First-principles data

| Formula | Symmetry | Case | Theory | Result | experiment |
|---|---|---|---|---|---|
| Na2TeO3 | #14 | - | r2SCAN+rVV10 | self-trapping energy of the hole polaron 0.26 eV; self-trapped hole (STH) level above E_v 1.24 eV | - |
| TaTi2SiB2 | #63 | (010)-oriented surface | r2SCAN | surface energy per unit area 2.7 J/m² | - |
| In6Rh5Li | #59 | (001)-oriented surface | r2SCAN+rVV10 | surface energy per unit area 1.2 J/m² | - |
| pseudowollastonite-type SrGeO3 | #15 | - | r2SCAN | mean atomic volume 16 Å3/atom | volume = 15.91 Å³/atom (293 K, diffraction) |
| NbCrInO7 | #29 | - | r2SCAN+rVV10 | ρ_calc 5.10 g/cc; formation energy ΔE_cp relative to the most competing phases 106 meV/atom; cohesive energy E_c 5.42 eV atom⁻¹ | - |
| Ca3NTe | #221 | (211)-oriented surface | r2SCAN | work function φ 2.7 eV | - |
| In3Au2AgO6 | #12 | (13-1)-oriented surface | r2SCAN+rVV10 | surface energy per unit area 1.0 J/m² | - |
| HfAl2BaO6 | #5 | - | r2SCAN | computed electronic band gap 5.2 eV | - |
| AcI3 | #11 | (201)-oriented surface | r2SCAN+rVV10 | surface energy per unit area 0.2 J/m² | - |
| NbB3O7 | #35 | - | r2SCAN | mean atomic volume 9 Å3/atom | - |
| Mo6Ta3CsSi18N36 | #187 | - | r2SCAN | ρ_calc 4.36 g/cc; formation energy ΔE_cp relative to the most competing phases 10 meV/atom; cohesive energy E_c 6.07 eV atom⁻¹; D(E_F) 0.12 per eV per atom | - |
| Zr2Cr2GeO12 | #60 | - | r2SCAN | K_0 40 GPa | - |